TiN (titanium nitride) [Fm-3m], on the lattice of ZrN
functional: PBEsol
density of electronic states g(E) within roughly 0.2 eV on either side of the Fermi level: 0.578 states/eV per atom
mean Fermi velocity ⟨vF⟩: 5.535 10⁵ m/s
arithmetic mean of the Voigt and Reuss shear moduli: 86.62 GPa
E_VRH: 195.6 GPa
C12: 55.48 GPa
C44: 127.8 GPa
lab value: unstrained TiN (cubic, Fm-3m): shear modulus 192 GPa; unstrained TiN (rock-salt, Fm-3m): Young's modulus 466 GPa

ordered Ta₀.₅Nb₀.₅Pt₃ [P4/mmm], on the lattice of TaNbCo6
functional: PBE
density of electronic states g(E) within roughly 0.2 eV on either side of the Fermi level: 0.980 states/eV per atom

MoFe₂Al [Fm-3m], on the lattice of CrFe2Al
functional: revPBE
density of electronic states g(E) within roughly 0.2 eV on either side of the Fermi level: 0.840 states/eV per atom
mean Fermi velocity ⟨vF⟩: 2.030 10⁵ m/s
spin polarisation in the vicinity of the Fermi level: 81.51 %
largest single-site spin moment (m_max): 0.430 μ_B

Zn₄CI₄ [I4/mmm]
functional: LDA
remark: doubtful
density of electronic states g(E) within roughly 0.2 eV on either side of the Fermi level: 0.283 states/eV per atom

GeTiN₂ [R-3m], at 15 GPa
functional: PBE
remark: doubtful
density of electronic states g(E) within roughly 0.2 eV on either side of the Fermi level: 0.164 states/eV per atom

Hf2Ag [I4/mmm]
functional: LDA
density of electronic states g(E) within roughly 0.2 eV on either side of the Fermi level: 0.426 states/eV per atom
mean Fermi velocity ⟨vF⟩: 4.899 10⁵ m/s

SbIn [C2/m]
functional: SCAN
density of electronic states g(E) within roughly 0.2 eV on either side of the Fermi level: 0.487 states/eV per atom

SnOS [P4/nmm]
functional: PBE
density of electronic states g(E) within roughly 0.2 eV on either side of the Fermi level: 0.438 states/eV per atom

Mn₆AgZnN₂ [P4/mmm], +3% uniaxial strain along [110]
functional: RPBE
density of electronic states g(E) within roughly 0.2 eV on either side of the Fermi level: 0.876 states/eV per atom
spin polarisation in the vicinity of the Fermi level: 2.27 %
largest single-site spin moment (m_max): 3.017 μ_B

PdRu₃Si₄ [Amm2]
functional: r2SCAN
density of electronic states g(E) within roughly 0.2 eV on either side of the Fermi level: 0.426 states/eV per atom

InBSb₂ [R3m], at 3 GPa
functional: r2SCAN+D3(BJ)
density of electronic states g(E) within roughly 0.2 eV on either side of the Fermi level: 0.166 states/eV per atom
mean Fermi velocity ⟨vF⟩: 4.415 10⁵ m/s

ordered Hf₀.₂₅Ti₀.₇₅Si [Pm], -3% biaxial strain in the (001) plane
functional: PBE
density of electronic states g(E) within roughly 0.2 eV on either side of the Fermi level: 0.316 states/eV per atom
E_strain: 25.17 meV/atom
average in-plane stress (σxx + σyy)/2 (tensile > 0): -8.807 GPa

BaMnSb₂ [I4/mmm]
functional: r2SCAN+rVV10
remark: not the ground state
density of electronic states g(E) within roughly 0.2 eV on either side of the Fermi level: 0.496 states/eV per atom
spin polarisation in the vicinity of the Fermi level: -40.98 %
largest single-site spin moment (m_max): 4.228 μ_B
lab value: ordered moment 3.95 μB (for Mn, at 4 K, by neutron diffraction, on a single crystal)

Mn₃Sn [P6₃/mmc], no spin
functional: RPBE
density of electronic states g(E) within roughly 0.2 eV on either side of the Fermi level: 2.568 states/eV per atom

C15 CaAl2 [Fd-3m]
functional: PBEsol
density of electronic states g(E) within roughly 0.2 eV on either side of the Fermi level: 0.459 states/eV per atom

Cu₂Co₃Pt [Cmmm]
functional: PBEsol
density of electronic states g(E) within roughly 0.2 eV on either side of the Fermi level: 1.273 states/eV per atom
spin polarisation in the vicinity of the Fermi level: -70.19 %
largest single-site spin moment (m_max): 1.631 μ_B